Calculated properties

The (010) facet of TaNbO₅ (P2₁/m) (5.7-Å-thick slab) was studied in DFT-PBE (remark: doubtful: it includes the strain energy of another functional's geometry), where its γ_surf equals 0.63 J m⁻². Within DFT-PBEsol, a two-dimensional (2D) nanosheet of NbWS₄ is found to have a unit-cell parameter a of 3.233 Å, a b-axis lattice constant of 5.614 Å and a vertical distance between the top and bottom atoms of 3.126 Å. Within DFT (LDA), the (001) facet of FeB-type titanium monosilicide (5.0-Å-thick slab) is found to have an average DOS within approximately ±0.2 eV of the Fermi level of 1.219 states/eV per atom. Within r2SCAN+rVV10, the (11-20) surface of Pb2SnSe3 (P-3m1) (4.3 Å film) is found to have an ionisation energy of 4.77 eV. Within DFT (LDA), the (11-20) facet of Al₂NP (P3m1) (5.2-Å-thick slab) (remark: doubtful: it includes the strain energy of another functional's geometry) is found to have a γ_surf of 0.92 J m⁻². Within DFT-PBE, the neutral vanadium vacancy (Vac_V) in VNbO₄ (Pmma) (24 atoms/cell) is found to have a mean outward displacement of first-shell atoms from the defect site of 0.216 Å and a displacement d_max of the most displaced host atom of 0.389 Å. Within DFT-PBE, the (100) facet of monoclinic aluminum niobate (C2/m) (17.4-Å-thick slab) is found to have a calculated energy gap of 3.16 eV. A two-dimensional (2D) nanosheet of MoSeTe (P-3m1) (4L) was studied in PBE+D3(BJ), where its mean NN distance equals 2.594 Å, its vertical distance between the top and bottom atoms equals 23.26 Å and its mean interlayer distance equals 6.560 Å. Within DFT-PBE, Sr-site Y (YSr) in SrIn₂ (Cmcm) (substituted fraction x = 1/8) is found to have a unit-cell parameter a of 5.074 Å, a b-axis lattice constant of 8.801 Å, a length of lattice vector c of 8.023 Å, a mean dopant–neighbour distance over the 14 closest atoms of 3.592 Å and a relative change in volume per atom of -1.883 %. Within PET-MAD-S 1.6 (machine-learned potential), Ag-site Hg (HgAg) in silver aluminum selenide (AgAlSe₂) (I2₁2₁2₁) (doped at 1 in 8, biaxially strained by -1.5% in the (100) plane) is found to have a substitution energy of 0.75 eV. The (11-20) facet of molybdenum phosphide (MoP) (P-6m2) (9.6-Å-thick slab) was studied in DFT (r2SCAN), where its mean NN distance equals 2.418 Å, its slab thickness between the outermost nuclei equals 8.335 Å and its min. internuclear distance equals 2.365 Å. MgZnSn₂O₆ (R3) was studied in hybrid DFT (HSE06), where its calculated widest gap in the density of states around EF equals 3.763 eV and its calculated E_LUMO − E_HOMO equals 3.763 eV. Within PET-OMAD-S (machine-learned potential), a neutral Ga interstitial in CuPt-ordered Ga2AsSb (R3m) (28-atom cell, from the pure elements) is found to have a defect formation energy of 1.54 eV. Al substituting for Si in CePd2Si2 (I4/mmm) (under -1.6% of biaxial strain in the (001) plane, 1 in 10) was studied in DFT (r2SCAN) (remark: doubtful: it includes the strain energy of another functional's geometry), where its substitution energy equals 0.30 eV. PtCu (P-6m2) was studied in PET-MAD-S 1.6 (machine-learned potential), where its E_f equals -0.16 eV per atom. The (010) surface of ZnBi (Pbca) (7.9 Å film) was studied in r2SCAN+D3(BJ), where its ionisation energy equals 4.41 eV. Within MACE-MPA-0 (machine-learned potential), LuScGe₂O₇ (C2) is found to have a bulk modulus B0 of 140 GPa. Within DFT-PBEsol, a neutral S interstitial (Sᵢ) in Al₄GeSiS₁₀ (Pmn2₁) (32-atom supercell, referenced to the pure elements) (remark: doubtful: it includes the strain energy of another functional's geometry) is found to have a defect formation energy of 0.32 eV. In experiments on Sr (Fm-3m), the volume is 56.32 Å³/atom (diffraction). Within PET-OMat-S (machine-learned potential), strontium (Sr) (Fm-3m) is found to have a cell volume per atom of 54.9 Å³/atom. Experimentally, GaAlO3 (alloy, R-3c) has a band gap of 6.45 eV (film, XPS energy-loss onset). The (110) facet of monoclinic GaAlO₃ (5.8-Å-thick slab) was studied in DFT-PBEsol, where its calculated minimum vertical band gap equals 3.166 eV. Ti₂GaSi (Pmc2₁) was studied in DFT-PBE, where its unit-cell parameter a equals 3.685 Å, its b-axis lattice constant equals 5.122 Å, its length of lattice vector c equals 6.725 Å, its calculated density equals 5.063 g/cc, its mean NN distance equals 2.542 Å and its min. internuclear distance equals 2.488 Å. The neutral Ge vacancy (VGe) (site 2 of 5) in SnGe₅Si₂ (P3m1) (32 atoms/cell) was studied in DFT-PBE, where its average DOS within approximately ±0.4 eV of the Fermi level equals 0.072 states/eV per atom. GeSiO₄ (P2₁/c) was studied in DFT-PBEsol, where its unit-cell parameter a equals 5.120 Å, its b-axis lattice constant equals 4.322 Å, its length of lattice vector c equals 5.119 Å, its calculated density equals 5.287 g/cc, its mean NN distance equals 1.787 Å and its conventional unit cell angle β equals 114.0 °. Within DFT (LDA), the (100) facet of TiNbO₄ (Cmmm) (13.1-Å-thick slab) is found to have a mean NN distance of 1.886 Å, a slab thickness between the outermost nuclei of 12.65 Å and a min. internuclear distance of 1.799 Å. Within MACE-MPA-0 (machine-learned potential), a neutral Ge vacancy in SiGe (R-3m) (64-atom cell, Si-rich) is found to have a defect formation energy of 2.55 eV. A neutral interstitial Li atom (Liᵢ) in SnSi₅C₆ (P3m1) (48 atoms/cell) was studied in mBJ (remark: doubtful), where its total spin magnetic moment of the cell equals 0.049 μ_B and its maximum atom-resolved spin moment equals 0.002 μ_B. Measurements on TiO2 (rutile, P42/mnm) find an electron affinity of 3.9 eV (approximate). Within PW91, the (110) surface of rutile TiO2 (P42/mnm) (16.2 Å film) is found to have an E_vac − E_CBM of 5.61 eV. Hf₂TiC₃ (Cmmm) was studied in DFT-PBEsol, where its lowest zone-center optical phonon frequency (negative if imaginary) equals 139.9 1/cm. The (11-20) facet of CrMo₃C₂N₂ (P-3m1) (5.7-Å-thick slab) was studied in DFT-PBEsol (remark: doubtful), where its electron work function equals 4.18 eV. Ta₃NbO₁₀ (Pm) was studied in DFT-PBEsol, where its E_f equals -2.76 eV per atom. A neutral Sn-on-Te antisite (SnTe) in Sn₃Se₂Te (P-3m1) (24-atom supercell, referenced to the pure elements) was studied in DFT-PBEsol, where its defect formation energy equals 1.38 eV. Within PBE+D3(BJ), Se substituting for S (site 2 of 3) in Sb2STe2 (P3m1) (1 in 9) is found to have a substitution energy of 0.04 eV.